Q: What does r²SCAN give for monoclinic Al10P8SbAs (space group Pm, monoclinic)?
A: The calculated smallest direct gap is 0.726 eV.

Task: estimate the DFT-LDA result for Bi3InS3Se3 (space group R3m).
Answer: calculated smallest direct gap 0.271 eV

Q: What does HSE give for tetragonal Sr3HfTi2O9 (space group P4/mmm, tetragonal)?
A: The calculated smallest direct gap is 3.558 eV.

Q: What does GGA-PBEsol give for TiO2 (space group P42/nmc) (on the lattice of ZrO2)?
A: The calculated smallest direct gap is 2.050 eV.
Measurements on unstrained TiO2 (anatase, I41/amd) find a smallest direct gap of 3.98 eV (experiment quoted from earlier work).

Task: estimate the GGA-PBEsol result for orthorhombic Ge4Si (space group Imma, orthorhombic) (-3% equibiaxial strain in (001)) (remark: doubtful: the gap is so narrow that the bands may be crossed or inverted).
Answer: calculated smallest direct gap 0.315 eV
Experimentally, Si0.2Ge0.8 (hexagonal (lonsdaleite, 2H) random alloy, P63/mmc) has a band gap of 0.57 eV (nanostructure, 4 K, photoluminescence).

Q: What does HSE give for coesite (SiO2) (space group C2/c)?
A: The calculated smallest direct gap is 7.824 eV.
In the lab, SiO2 (P42/mnm) shows an optical gap of 8.75 eV (single crystal, 290 K, optical absorption threshold).

Q: What does GGA-PBE give for B3 magnesium selenide?
A: The calculated smallest direct gap is 2.542 eV.
As measured, it has a band gap of 4.05 eV (zinc blende, 300 K).

Task: estimate the GGA-PBE result for cubic lanthanum aluminate (space group Pm-3m, cubic).
Answer: calculated smallest direct gap 3.653 eV
As measured, LaAlO3 (R-3c) has a band gap of 5.6 eV (single crystal, optical measurement).

Task: estimate the HSE06@PBE result for In2GaAlS6 (space group P-6m2).
Answer: calculated smallest direct gap 1.306 eV

Q: What does LAK give for hexagonal BaSrPt2O6 (space group P-6m2, hexagonal) (pressurized to 7.5 GPa)?
A: The calculated smallest direct gap is 2.532 eV.

Task: estimate the revPBE result for orthorhombic BaTiTe2H2 (space group Pmm2, orthorhombic) (+2.25% biaxial strain in (100), no Poisson relaxation).
Answer: calculated smallest direct gap 0.218 eV

Task: estimate the HSE06@PBE result for trigonal GaAlN2 (space group P3m1, trigonal).
Answer: calculated smallest direct gap 4.213 eV

Task: estimate the RPBE+D3 result for SnGeN2 (space group Ima2).
Answer: calculated smallest direct gap 1.546 eV

Q: What does GGA-PBEsol give for a two-dimensional structure of GeSb2STe3 (uniaxial strain ε_xx = +0.8%, x ∥ shortest lattice vector)?
A: The calculated smallest direct gap is 0.442 eV.

Task: estimate the PBE0@PBE result for orthorhombic HZO (space group Pmmn, orthorhombic) (-1.5% equibiaxial strain in (001)).
Answer: calculated smallest direct gap 7.118 eV

Task: estimate the GW (G₀W₀@PBE) result for orthorhombic calcium titanate (space group Amm2, orthorhombic).
Answer: calculated smallest direct gap 4.752 eV
Experimentally, CaTiO3 (orthorhombic perovskite, Pnma) has a smallest direct gap of 3.5 eV (Gamma-Gamma, approximate).